Simulation summary

When Ag3Fe [Fm-3m] is calculated with PBE, the density is 9.442 g/cm³, the mean distance to the nearest neighbour is 2.788 Å, the lattice constant a is 6.439 Å and the mean distance from the Ag site to its 8 nearest neighbours is 2.788 Å.
When ordered Mg₀.₄Cd₀.₂Hg₀.₄Te [I4̄m2] is calculated with LDA, the mean electron mass is 0.06 m_e.
When ordered GeZr₀.₅Ti₀.₅O₃ [I4mm] is calculated with revPBE, the mean electron mass is 0.45 m_e.
We ran GFN1-xTB (tight binding) on B2NAs [P-4m2] and found that its volume is 9.6 Å³/atom.
We ran WC on cubic Heusler GaMn₃ (in the ferromagnetic phase) and found that its net moment is 0.81 μB/atom. Experimentally, GaMn3 (cubic D0_3, Fm-3m) has a saturation moment per atom of 0.133 μB (film, 300 K, on V-buffered MgO, possible atomic disorder).
When strontium niobium titanium oxide (Sr₂NbTiO₆) [P4/mmm] is calculated with PBE, the energy of formation is -3.03 eV/atom.
We ran r²SCAN on a 2D sheet of palladium telluride (PdTe₂) (-2% in-plane biaxial strain) and found that its lowest optical phonon at the zone centre (negative if imaginary) is 64.39 cm⁻¹.
When the Mn-Fe-Ni compound MnFe₂Ni₉ [P3̄m1] (biaxially strained by -1.5% in the (0001) plane) is calculated with MEAM (force field), the volume is 11.0 Å³/atom.
We ran PBE on a 2D sheet of C (ΔL/L0 = +2% along the in-plane direction orthogonal to a shortest lattice vector, other dimensions clamped) and found that its calculated band gap is 0.00 eV.
When hafnium tantalum silicide (HfTaSi₂) [R3̄m] (-1% strain applied along the [112̄0] axis) is calculated with PBEsol, the lattice constant a is 3.662 Å, the lattice constant c is 18.20 Å, the density is 9.862 g/cm³, the mean distance to the nearest neighbour is 2.577 Å, the shortest distance from Hf to its first shell of neighbours is 2.633 Å and the longest distance from Hf to its first shell of neighbours is 2.636 Å.
When ordered Mg₀.₅Zn₀.₅O [R3̄m] is calculated with PBE, the calculated smallest direct gap is 2.470 eV. Experiment gives Mg0.5Zn0.5O (alloy, P63mc) a band gap of 4.5 eV (film).
We ran SCAN on silver vanadium telluride (AgVTe₂) [R3̄m] (in the AgSbTe₂ lattice) and found that its net moment is 0.54 μB/atom.
When CuAu-ordered Al₀.₅Ga₀.₅As [P4̄m2] is calculated with PBE, the calculated smallest direct gap is 0.852 eV.
We ran PBEsol on Cr₄Ti₄CN₇ [Amm2] (remark: doubtful) and found that its net moment is 0.56 μB/atom.
When MoSeTe [P6₃mc] is calculated with GW (G0W0 from PBE), the calculated band gap is 0.76 eV.
When Sn [Fm3̄m] is calculated with LDA, the volume is 25.7 Å³/atom. In the lab, Sn (I41/amd) shows a volume of 27.05 Å³/atom (diffraction).
When SnHfSO [P3m1] is calculated with PBEsol, the density is 7.976 g/cm³, the mean distance to the nearest neighbour is 2.464 Å, the lattice constant a is 3.272 Å, the lattice constant c is 7.753 Å and the mean distance from the Sn site to its 6 nearest neighbours is 3.142 Å.
We ran PBEsol on half-Heusler YPdSb [F-43m] and found that its shear modulus (Hill average) is 48.86 GPa, its Young's modulus (Hill average) is 125.9 GPa, its elastic constant C11 is 160.2 GPa, its elastic constant C12 is 68.91 GPa and its elastic constant C44 is 51.14 GPa.
We ran PET-OMat-S (machine-learned potential) on the Mn-Pd compound MnPd₄ [I4/mmm] (remark: without LO-TO splitting) and found that its top optical phonon is 243 cm-1.
We ran PBEsol on lithium titanium tungsten oxide (LiTiWO₅) [Amm2] and found that its longest distance from O to its first shell of neighbours is 2.128 Å.
When ordered In₀.₅Al₀.₅Sb [R3m] (at p = 1.5 GPa) is calculated with MACE-MPA-0 (machine-learned potential) (remark: without LO-TO splitting), the top optical phonon is 302 cm-1.
When ordered GaTe₀.₂₅Se₀.₇₅ [P3m1] is calculated with LDA, the volume is 24.8 Å³/atom.
We ran PBEsol on B2 RuTi [Pm3̄m] (at p = 4.5 GPa) and found that its density of states within about 0.2 eV of the Fermi level is 0.253 states/eV per atom, its mean Fermi velocity is 7.509 10⁵ m/s and its melting point is 2688 K. Measurements on RuTi (CsCl type, Pm-3m) at ambient pressure find a melting point of 2120 °C.
When magnesium mercury zinc telluride (MgHgZnTe₃) [Cm] is calculated with PBEsol+D3 (remark: doubtful: it includes the strain energy of another functional's geometry), the energy relative to the P3m1 order with 33% unlike pairs is 3.219 meV/atom.
We ran PBEsol on ordered Cd₀.₅Hg₀.₅Te [P4̄m2] (+1% strain applied along the [100] axis) and found that its lowest optical phonon at the zone centre (negative if imaginary) is 24.77 cm⁻¹.
We ran PBEsol on lanthanum nickel vanadium oxide (La₂NiVO₆) [P4/mmm] and found that its density of states within about 0.2 eV of the Fermi level is 0.343 states/eV per atom, its spin polarisation near the Fermi level is 51.09 % and its largest spin moment on one atom is 1.254 μB.
We ran PBE on Cd2ZnSeTe2 [Imm2] (+6.75% shear strain between [010] and [001]) and found that its mean electron mass is 0.06 m_e.
When BaCa2PbO [P4/mmm] is calculated with MACE-MPA-0 (machine-learned potential), the lowest optical phonon at the zone centre (negative if imaginary) is 52.19 cm⁻¹.
When a 2D sheet of titanium selenide (TiSe₂) (-1.5% in-plane biaxial strain) is calculated with GFN1-xTB (tight binding), the calculated band gap is 0.00 eV.
We ran WC on Na2Mn3VO8 [R-3m] and found that its density of states within about 0.4 eV of the Fermi level is 0.481 states/eV per atom, its spin polarisation near the Fermi level is 9.73 % and its largest spin moment on one atom is 2.803 μB.
We ran PBEsol on AlTa₄Te₄Se₄ [F4̄3m] and found that its energy of formation is -0.60 eV/atom.
When Ge2SbGaTe5 [P3m1] (+1.5% biaxial strain in the (0001) plane) is calculated with LDA, the energy relative to the unstrained cell is 2.478 meV/atom and the mean in-plane stress, positive in tension is 1.029 GPa.